Calculated properties

FeNiO2 in No. 227
functional: GGA-PBE
remark: not the ground state; doubtful
density of electronic states g(E) within roughly 0.4 eV on either side of the Fermi level: 0.857 states/eV per atom
spin polarization near E_F: -82.63 %
highest spin magnetic moment among all atomic sites: 3.685 Bohr magnetons
energy relative to the R-3m ordering: -67.97 meV atom⁻¹

Pt2Mo-type VNi2
functional: GGA-PBEsol
atomic volume: 11.0 Å3/atom
lab value: volume 11.57 Å³/atom (diffraction)

Mo2SeS3, 2D sheet, in-plane strain: -0.8%, biaxial
functional: GFN1-xTB (tight binding)
ΔE vs. the undeformed cell: 1.323 meV atom⁻¹
mean normal membrane stress (tension positive): -0.858 N/m

Sn3MgO4 in No. 99
functional: MACE-MPA-0 (machine-learned potential)
remark: doubtful: it includes the strain energy of another functional's geometry
heat of formation: -1.64 eV atom⁻¹

NbCl5 in No. 87
functional: PBE+D3(BJ)
remark: doubtful
harmonic mean of the directional hole effective masses: 3.330 m_0

Pt10Zn3Sn3 in No. 38, under biaxial strain of +2.4% in the (100) plane
functional: GGA-PBEsol
atomic volume: 15.9 Å3/atom

PtSi in No. 216
functional: r²SCAN
bulk modulus: 135 GPa

MnFeAs in No. 189
functional: r²SCAN
a-axis length: 6.393 Å
unit-cell edge length c: 3.332 Å
crystal density: 7.844 g/cc
mean NN distance: 2.429 Å
lab value: a = 6.263, c = 3.544 Å (diffraction)

HfZr3O8 in No. 115, [110], [001] shear strain component = +3.6%
functional: GGA-PBEsol
ΔE vs. the undeformed cell: 1.404 meV atom⁻¹
σ_shear: 1.151 GPa

LuScTaNbO8 in P2, +3% biaxial strain in the (010) plane
functional: GGA-PBEsol
maximum distance from Lu to its first-shell neighbors: 2.287 Å
strain along the (010) plane normal: -2.718 %

Ga4N3P in No. 215, at the lattice parameters of Al4N3P
functional: GGA-PBEsol
Hill-averaged shear modulus G_H: 80.52 GPa
polycrystalline Young's modulus (Hill): 211.1 GPa
single-crystal elastic constant C11: 253.0 GPa
single-crystal elastic constant C12: 152.6 GPa
single-crystal elastic constant C44: 110.5 GPa
Voigt-Reuss-Hill Poisson ratio ν_VRH: 0.311

CoBr2, 2D sheet
functional: GGA-PBE
remark: not the ground state; doubtful
lowest zone-centre optic mode frequency (negative when imaginary): 36.58 cm⁻¹

Mg2SnSiN4 in No. 82, under biaxial strain of +2% in the (001) plane
functional: GGA-PBEsol
a-axis length: 4.805 Å
unit-cell edge length c: 8.540 Å
crystal density: 4.235 g/cc
mean NN distance: 1.892 Å
smallest first-neighbour distance of nitrogen: 1.769 Å
maximum distance from N to its first-shell neighbors: 1.769 Å

Ag3Zn3InSn in No. 6
functional: GGA-PBEsol
heat of formation: 0.03 eV atom⁻¹

delta-TaN in No. 225
functional: GGA-PBE
remark: without LO-TO splitting
highest phonon wavenumber at q = 0 (without LO–TO splitting): 389 cm⁻¹

Ga8Se5S3 in No. 156
functional: RPBE+D3
calculated energy gap: 1.16 eV

Sn3SiO8 in No. 148
functional: GGA-PBEsol
static ε_r: 26.9

BeAu2 in No. 139
functional: GGA-PBE
density of electronic states g(E) within roughly 0.2 eV on either side of the Fermi level: 0.245 states/eV per atom
average electron speed at the Fermi level: 11.08 10⁵ m/s

MnCoFe2 in No. 12
functional: r²SCAN
density of electronic states g(E) within roughly 0.2 eV on either side of the Fermi level: 0.908 states/eV per atom
average electron speed at the Fermi level: 2.670 10⁵ m/s
spin polarization near E_F: -42.95 %
highest spin magnetic moment among all atomic sites: 3.060 Bohr magnetons

NaCuH2Se2 in No. 5
functional: GGA-PBEsol
harmonic mean of the directional hole effective masses: 1.143 m_0

In2NAs in No. 156, under biaxial strain of -1% in the (10-10) plane
functional: GGA-PBE
density of electronic states g(E) within roughly 0.2 eV on either side of the Fermi level: 0.186 states/eV per atom

B1 ZrN
functional: rSCAN
density of electronic states g(E) within roughly 0.2 eV on either side of the Fermi level: 0.317 states/eV per atom
average electron speed at the Fermi level: 10.65 10⁵ m/s

rock-salt NbC
functional: GGA-PBE
atomic volume: 11.2 Å3/atom
lab value: volume 11.16 Å³/atom (diffraction)

In2Mn2O7 in No. 227, FM spin arrangement
functional: GGA-PBEsol
magnetic moment: 0.55 μB per atom

Fe5Co4Ni in No. 123, under biaxial strain of +1% in the (001) plane
functional: GGA-PBEsol
a-axis length: 2.847 Å
unit-cell edge length c: 13.62 Å
crystal density: 8.624 g/cc
mean NN distance: 2.427 Å
smallest first-neighbour distance of cobalt: 2.416 Å
maximum distance from Co to its first-shell neighbors: 2.847 Å

Zr3CN2 in P-3m1, -1% biaxial strain in the (0001) plane
functional: GGA-PBEsol
density of electronic states g(E) within roughly 0.2 eV on either side of the Fermi level: 0.295 states/eV per atom
ΔE vs. the undeformed cell: 4.025 meV atom⁻¹
⟨σ_∥⟩ (tension positive): -5.104 GPa

In3P2As in I-4m2
functional: r²SCAN+D4
atomic volume: 26.4 Å3/atom

Sn2Ga2Te5 in No. 164, at the lattice parameters of Ge2Ga2Te5
functional: rVV10
remark: doubtful
density of states at the Fermi energy: 0.484 states/eV per atom

VHfSSe3 in P3m1, spins alternating (10-10) planes
functional: r²SCAN
magnetic moment: 0.00 μB per atom

Pb3Cd3STe5 in No. 47
functional: r²SCAN
density of electronic states g(E) within roughly 0.4 eV on either side of the Fermi level: 0.139 states/eV per atom

PbSe, 2D sheet, in-plane strain: +1%, biaxial
functional: HSE
calculated energy gap: 1.75 eV

WMoSeTe3 in No. 156, under biaxial strain of -1% in the (0001) plane
functional: rev-vdW-DF2
ΔE vs. the undeformed cell: 2.659 meV atom⁻¹
⟨σ_∥⟩ (tension positive): -1.728 GPa